Simulation summary

Task: estimate the DD-RSH-CAM result for C10H9N3 (P-1) (at 2 GPa).
Answer: theoretical smallest valence-to-conduction band gap at the same k-point 4.864 eV

Q: What does evGW0@r²SCAN give for tetragonal ordered GaAs0.4Sb0.6 (I-4m2, no. 119) (+1.6% uniaxial strain along [110])?
A: The theoretical smallest valence-to-conduction band gap at the same k-point is 0.874 eV.

Q: What does GW (G0W0 from PBEsol) give for RbLiPbF6 (P312) (on the lattice of RbLiGeF6)?
A: The theoretical smallest valence-to-conduction band gap at the same k-point is 7.233 eV.

Task: estimate the B3PW91 result for triclinic CdCu2GeSeS3 (P1, no. 1).
Answer: theoretical smallest valence-to-conduction band gap at the same k-point 1.717 eV

Q: What does hybrid DFT (HSE06) give for monoclinic BiTe2 (C2/m, no. 12)?
A: The theoretical smallest valence-to-conduction band gap at the same k-point is 0.789 eV.

Q: What does rVV10 give for monoclinic C8H4Cl2N2 (C2/c, no. 15) (at 4 GPa)?
A: The theoretical smallest valence-to-conduction band gap at the same k-point is 2.232 eV.

Task: estimate the hybrid DFT (HSE06) result for monoclinic LuGaO3 (P2/m, no. 10).
Answer: theoretical smallest valence-to-conduction band gap at the same k-point 3.388 eV

Q: What does GW (G0W0 from HSE06) give for ScOI (Pmmn)?
A: The theoretical smallest valence-to-conduction band gap at the same k-point is 4.970 eV.

Task: estimate the rMS-RPBEl result for triclinic C6H14N4O4S2 (P-1, no. 2).
Answer: theoretical smallest valence-to-conduction band gap at the same k-point 2.707 eV

Q: What does HSEsol give for Li2MgZnN2 (R3m)?
A: The theoretical smallest valence-to-conduction band gap at the same k-point is 2.608 eV and the directional harmonic mean hole mass ⟨1/mh*⟩⁻¹ is 0.494 mₑ.

Task: estimate the r²SCAN+D3(BJ) result for fluorite-type SiO2.
Answer: theoretical smallest valence-to-conduction band gap at the same k-point 2.681 eV
Experiment gives SiO2 (P42/mnm) an optical gap of 8.75 eV (single crystal, 290 K, optical absorption threshold).

Q: What does hybrid DFT (HSE06) give for monoclinic Zn5S2SeTe2 (Cm, no. 8)?
A: The theoretical smallest valence-to-conduction band gap at the same k-point is 2.002 eV.